DFT results

Ziman's formula (on r²SCAN's electron-phonon coupling, with PBEsol's spin-orbit correction) gives Nb6Ta5Hf in Immm a (1/ρ)(dρ/dT) of the phonon-limited resistivity at 300 K in r2SCAN with any SOC correction of 0.351 % per K.
r²SCAN+rVV10 gives cubic GeTe in Fm-3m an enthalpy of formation of -0.02 eV per atom. Experiment gives GeTe (R3m) a formation enthalpy of -33.5 kJ/mol.
GGA-PBEsol predicts that KGe3As3 in Pnma (temperature: 300) has a lattice thermal conductivity along the most conductive direction at 300 K from the Boltzmann transport equation with PBEsol of 3.72 W/(m K), a directionally averaged isotopically pure lattice thermal conductivity κ_lat at 300 K from the Boltzmann transport equation with the PBEsol functional of 1.73 W/(m K), a PBEsol-BTE ratio of four-phonon to total scattering for heat-transporting modes at T = 300 K of 12.4 %, a mean free path at which the normalised cumulative κph reaches 0.5 at 300 K in PBEsol BTE calculations of 16.5 nm, a phonon thermal conductivity in the a direction at 300 K from the BTE with PBEsol force constants of 1.00 W/(m K) and a κL along b at 300 K (BTE, PBEsol) of 3.72 W/(m K).
r2SCAN meta-GGA predicts that MnLa3LiO7 in P21/m has a highest magnetic moment on any atom of 2.39 μ_B, a Js of 0.00 T and an E(lowest non-FM order) − E(FM) of -7 meV per magnetic atom.
phonons alone in r²SCAN, at 300 K gives Ni2Sc3Si3 in Cmcm a r2SCAN electron mean free path at 300 K, including any spin-orbit correction of 7.2 nm and a phonon contribution to the electrical resistivity at 300 K of 41.46 uOhm cm.
r²SCANh predicts that GaNa2KO3 in Pnma has a computed band-gap energy of 4.18 eV.
r2SCAN meta-GGA predicts that WHgO4 in P2/c has an enthalpy of formation of -1.69 eV per atom. In experiments on WHgO4 (C2/c), the formation enthalpy is -937 kJ/mol, or -1.62 eV/atom (298 K).
r²SCAN+rVV10 with the gap of HSE06, with independent particles gives Cu2MgSiSe4 in Pmn21 a largest principal static electronic refractive index n(0) of 2.59 and a WDD single-effective-oscillator energy Eo of 5.4 eV.
r2SCAN meta-GGA gives VNb2TaTe8 in R3m a mean imaginary relative permittivity ε″ due to interband transitions in the 800–2500 nm range of 7.0, a spectrally averaged (700–1350 nm) volume-normalised absorption of a small nanosphere in water of 3.5 μm² per μm³ and a spectrally averaged (400–700 nm) volume-normalised absorption of a small nanosphere in water of 7.4 μm² per μm³.
r²SCAN+rVV10 predicts that Mg3Ba2H10 in C2/m has a net magnetization of 0.00 μ_B/atom.
r2SCAN meta-GGA gives a luzonite AlGa3As4(310) slab (remark: perhaps lowered by a distortion) a surface energy of 0.98 J/m².
r²SCAN+rVV10 gives a TlSe-type TlS(110) slab a surface energy of 0.31 J/m².
r2SCAN meta-GGA gives Al2CoZr6 in P-62m (remark: the magnetic order is undecided) a highest magnetic moment on any atom of 0.11 μ_B, a Js of 0.08 T, an absolute value of the spin polarization at EF of 12 % and an E(lowest non-FM order) − E(FM) of 2 meV per magnetic atom.
a learned potential, harmonic, on a structure that the potential relaxed and DFT didn't gives In2Au4Na in I4/mcm (element: Na) a minimum optical mode frequency at Γ from a machine-learning force field (MLFF, imaginary modes negative) of 41 1/cm, a MLIP highest zone-center phonon frequency without the non-analytical correction of 179 1/cm, a lowest phonon frequency at cell-doubling wavevectors from a machine-learning potential (negative if imaginary) of -15 1/cm, an imaginary soft-mode frequency from an ML potential (most negative value, 0 if none) of -15 1/cm and a maximum phonon frequency (machine-learning potential) of 181 1/cm.
r²SCAN+rVV10 gives a BiHf(041) slab in Cmcm a work function Φ of 4.18 eV.
HSE06 hybrid DFT gives alpha-NbBiO4 a computed band-gap energy of 4.35 eV. In experiments on it, the optical gap is 3.08 eV (at an unstated temperature, by diffuse reflectance, on a polycrystal).
Meep, on r²SCAN+rVV10 with the gap of HSE06 gives Bi2GeO5 in Cmc21 a metalens zone efficiency at 633 nm of 39.7 %.
r2SCAN meta-GGA gives Pt3Zr5 in P63/mcm a calculated density of 10.87 g/cm3, a decomposition energy ΔEd (compound minus competing phases) of 17 meV/atom, a cohesive energy (E_coh) of 6.58 eV per atom and a DOS at EF of 0.97 per eV per atom.
r2SCAN meta-GGA gives the (103) surface of HgTl5Te2 in I4/mcm (remark: perhaps lowered by a distortion) a surface energy of 0.22 J/m².
phonons alone in PBEsol, with the spins held in order, at 300 K gives Fe2IrGa in F-43m a phonon contribution to the electrical resistivity at 300 K of 9.16 uOhm cm and a mean free path of conduction electrons at 300 K limited by lattice vibrations alone of 22.1 nm.
r2SCAN meta-GGA predicts that a B2 HgLi(211) slab has a surface energy of 0.62 J/m².
r²SCAN+DMFT at 600 K with a fixed double counting, paramagnetic, with an assumed rate for phonons gives Ir2Co13 in P-1 a DMFT resistivity at 600 K of 26 uOhm cm.
HSE06 hybrid DFT predicts that ZnHg2Te2S in Cmc21 has a computed lowest direct bandgap of 0.79 eV.
r²SCAN+rVV10 gives the (0001) surface of Au3In2 in P-3m1 a work function Φ of 4.33 eV.